Calculated properties

crystal  symmetry  case  experimental value  functional  remark  result
Co4Ni intermetallic  I4/m  (110) facet, 3.9-Å-thick slab  -  PBEsol  -  N(E) within ~0.2 eV of EF 1.277 states/eV per atom; spin polarisation of the electronic states near the Fermi level -74.78 %; max. atomic spin moment ms 1.918 Bohr magnetons
W2HfTiSi2Ge6  C2  -  -  PET-OMat-S (machine-learned potential)  -  Hill-averaged shear modulus GH 93.63 GPa; E_VRH 231.8 GPa; highest zone-center phonon frequency of the computed cell 338.9 cm-1; ΔH_mix relative to WTiSiGe3 (C2) and WHfSiGe3 (C2) -0.356 meV/atom; VRH Poisson's ratio 0.238; longitudinal acoustic velocity (polycrystalline average) 5.332 km s⁻¹
potassium gold chloride KAuCl2  C2/m  (100) facet, 12.2-Å-thick slab  -  HISS+SOC  -  ionization potential 7.47 eV
tantalum aluminum germanide Ta4AlGe  P4/mcc  titanium substituting for tantalum (Ti_{Ta}), on 1 of 16 sublattice sites  -  PBEsol  -  N(E) within ~0.4 eV of EF 0.610 states/eV per atom
calcium copper silicide CaCu11Si  P-1  neutral hydrogen interstitial defect (H_{i}), supercell of 26 atoms  -  vdW-DF2  -  N(E) within ~0.4 eV of EF 0.301 states/eV per atom
La2AgGa10 intermetallic  C2/m  -  -  HISS  -  N(E) within ~0.4 eV of EF 0.230 states/eV per atom
AgSbS2  P2/c  -  AgSbS2 (C2/c): volume 23.17 Å³/atom (diffraction)  PET-OMAD-S (machine-learned potential)  -  V/N 20.7 Å^3/atom
chromium tantalum carbide CrTaC2  P4/mmm  -  -  MACE-MPA-0 (machine-learned potential)  -  formation energy per atom -0.24 eV per atom
ordered In0.5Al0.5S  Pnma  lead substituting for indium (Pb_{In}), 6.25% Pb substitution  -  r2SCAN+rVV10  -  lattice parameter along the a axis 7.861 Å; cell parameter along the b axis 3.683 Å; c 13.04 Å; ⟨dNN⟩ (dopant site, 2-fold coordination) 2.820 Å; relative variation of the volume per atom -0.652 %
FeIrCo4 intermetallic  Pmmm  (110) facet, 4.1-Å-thick slab  -  HSE06  not the ground state; doubtful  work function 4.79 eV
potassium mercury aluminum sulfide KHg2AlS4  I222  neutral potassium self-interstitial (K_{i}), 32-atom cell, chemical potentials of the pure elements  -  MACE-MPA-0 (machine-learned potential)  -  defect formation enthalpy ΔHf -1.08 eV
hafnium telluride Hf3Te  P1  neutral vacant tellurium site (Va_{Te}), supercell of 32 atoms  -  HSE12s  -  N(E) within ~0.4 eV of EF 0.548 states/eV per atom
Au2C3S3  P-1  -  -  PBEsol  -  computed bandgap energy 0.00 eV
mercury aluminum gallium selenide HgAlGaSe2  C2/m  -  -  PBEsol  -  theoretical density 5.703 g/cc; average distance from each atom to its closest neighbor 2.693 Å; lattice parameter along the a axis 22.15 Å; cell parameter along the b axis 3.726 Å; c 6.455 Å; interaxial angle β in the conventional cell 95.55 degrees
Mg3S2Se  Cc  neutral selenium on the magnesium site (Se_{Mg}) (site 1 of 3), 48-atom cell, chemical potentials of the pure elements  -  r2SCAN+rVV10  -  defect formation enthalpy ΔHf 5.02 eV
ordered Cd0.8Hg0.2S0.2Te0.8 (11-20) surface  R3m  6.8-Å-thick slab  -  PBEsol  -  ionization potential 5.26 eV
Sn2Sb2Se5  P-3m1  sulfur substituting for selenium (S_{Se}) (next to 3 Sb), 2.86% S substitution  -  HSE06  -  computed largest Eg near the Fermi energy 0.376 eV; computed gap between the highest occupied and lowest unoccupied levels 0.376 eV
Ta5Si3 (pentatantalum trisilicide)  Fmmm  palladium substituting for silicon (Pd_{Si}) (9-fold site), on 1 of 12 sublattice sites  -  mBEEF  doubtful: it includes the strain energy of another functional's geometry  ΔE_sub 1.19 eV
clinopyroxene MgGeO3  C2/c  Mo substituting for Mg (site 2 of 2), 25% Mo  undoped MgGeO3 (Pbca): optical gap 5.68 eV (polycrystal, 295 K, diffuse reflectance)  MS-PBEl  doubtful: the moment doesn't fit the electron count, so bands are partly filled on this k-mesh  computed largest Eg near the Fermi energy 1.680 eV; computed gap between the highest occupied and lowest unoccupied levels 0.000 eV
strontium palladium indium silicide SrPd2InSi  P4/nmm  (100) facet, 8.7-Å-thick slab  -  HSE06  doubtful: it includes the strain energy of another functional's geometry  E_surf 0.91 J/m^2
Fe3Co3Pt2Ni2 intermetallic  P4mm  (110) facet, 3.9-Å-thick slab  -  HSE06  -  N(E) within ~0.2 eV of EF 0.256 states/eV per atom; spin polarisation of the electronic states near the Fermi level -11.03 %; max. atomic spin moment ms 3.349 Bohr magnetons
Ti2CrRh intermetallic  P4/mmm  neutral titanium on the rhodium site (Ti_{Rh}), 32-atom cell, chemical potentials of the pure elements  -  PET-OMat-S (machine-learned potential)  -  defect formation enthalpy ΔHf 2.01 eV
HfZrSSe3  P3m1  neutral O interstitial, 48-atom cell, from the pure elements  -  SevenNet-0+D3(BJ) (machine-learned potential)  -  defect formation enthalpy ΔHf -1.55 eV
HfNb2WN4  P-6m2  (11-20) surface, 4.5 Å film  -  HSE06  doubtful: it includes the strain energy of another functional's geometry  E_surf 2.24 J/m^2
hafnium titanium tungsten carbide Hf3Ti2W3C4  P3m1  neutral titanium on the tungsten site (Ti_{W}) (site 1 of 3), supercell of 48 atoms  -  HSE06  -  N(E) within ~0.4 eV of EF 0.515 states/eV per atom
NbRu2RhAl2  P4mm  Co substituting for Ru (14-fold site), 1 in 8  -  r2SCAN+rVV10  -  ΔE_sub 0.89 eV
Fe4Co3 intermetallic  R-3m  (0001) facet, 5.7-Å-thick slab  -  HSE06  -  work function 3.97 eV
Mg2FeCo3 intermetallic  R-3m  -  -  TASK  -  N(E) within ~0.4 eV of EF 0.665 states/eV per atom; spin polarisation of the electronic states near the Fermi level -55.40 %; max. atomic spin moment ms 2.878 Bohr magnetons
InSbTe4 (010) surface  C2/m  4.3-Å-thick slab  -  PBEsol  -  E_surf 0.26 J/m^2
TaRh2Ni intermetallic  I4/mmm  -  -  AM05  -  formation energy per atom -0.44 eV per atom
InTe (indium(II) telluride)  R-3m  ultrathin sheet, 3-layer slab  -  r2SCAN+D3(BJ)  -  CBM depth below vacuum 4.05 eV
TiPdCuIn intermetallic  F-43m  (110) facet, 11.1-Å-thick slab  -  PBEsol  -  N(E) within ~0.2 eV of EF 0.788 states/eV per atom